pyrochlore Gd2Ti2O7: calculated and measured properties

### Density
| source | value | notes |
|---|---|---|
| HSE | 6.62 g/cm³ | calculated |
| r²SCAN | 6.58 g/cm³ | calculated |
| r2SCAN+U | 6.56 g/cm³ | calculated |
| experiment | 6660 kg/m³, or 6.66 g/cm³ | - |

### Lattice constant a
| source | value | notes |
|---|---|---|
| GGA-PBEsol | 10.12 Å | calculated |
| PBE+U | 10.27 Å | calculated |
| experiment | 10.184 Å | cubic pyrochlore, powder X-ray diffraction |
| experiment | 10.196 Å | powder X-ray diffraction |
| experiment | 10.185 Å | pyrochlore |

### Band gap
| source | value | notes |
|---|---|---|
| r2SCAN+U | 3.33 eV | calculated |
| HSE | 4.42 eV | calculated |
| r²SCAN | 3.18 eV | calculated |
| experiment | 3.5 eV | cubic pyrochlore |